Simulation summary

Pb4S3Se (space group Fmm2), neutral Se vacancy, 32-atom cell, from the pure elements by DFT (PBEsol) -> defect formation energy 1.99 eV
lanthana (La2O3) (space group R-3c, #167) by AM05 -> volume per atom 17.4 Å³ per atom; vs experiment: La2O3 (Ia-3): volume = 18.62 Å³/atom (diffraction)
Cs2NaScH6 (space group Fm-3m, #225), (110) facet, slab thickness = 12.5 Å by LDA+SOC -> EA 2.73 eV
Cs4ZnAs2 (space group R-3m), (11-20) surface, 9.2 Å film by HSE06 hybrid DFT -> average nearest-neighbour interatomic distance 3.032 Å, slab thickness between the outermost nuclei 6.511 Å, minimum distance between any two atoms 2.310 Å
AuCu2Zn (space group I4/mmm, #139), (100) facet, slab thickness = 5.6 Å by DFT-LDA -> density of states N(E) averaged over approximately EF ± 0.2 eV 0.314 states/eV per atom
WMo2Ge6 (space group Immm), (010) surface, 16.4 Å film by HSE06 hybrid DFT -> work function 4.47 eV
Ti4W (space group P2_1/m, #11), (001) facet, slab thickness = 6.9 Å by HSE06 hybrid DFT -> work function 3.23 eV
ordered PbS0.8Se0.2 (space group I4/m, #87), Br-for-Se substitution (Br(Se)), site fraction 1/4 by r2SCAN meta-GGA -> lattice parameter a 9.527 Å, lattice parameter c 6.049 Å, average distance from the dopant site to its 6 nearest neighbors 3.191 Å, change in average atomic volume 0.692 %
LaMnSiN (space group P4/nmm, #129), Fe-for-Mn substitution (Fe(Mn)), site fraction 1/8 by PBEsol+DMFT -> largest paramagnetic-state d-shell local moment at long times 2.056 μB, maximum equal-time d-shell moment 2.671 μB
high-pressure clinoenstatite (magnesium metasilicate) by SOGGA -> computed largest Eg near the Fermi energy 4.640 eV, computed occupied-unoccupied gap 4.640 eV; vs experiment: MgSiO3 (enstatite, Pbca): band gap = 8.8 eV (300 K, normal-incidence specular reflectance)
scandium nickel borocarbide (ScNi2B2C) (space group I4/mmm, #139), (100) facet, slab thickness = 5.0 Å by DFT-LDA -> work function 4.41 eV
Mg2Cd3S4Se (space group R3m) by PET-OMAD-S (machine-learned potential) -> volume per atom 24.5 Å³ per atom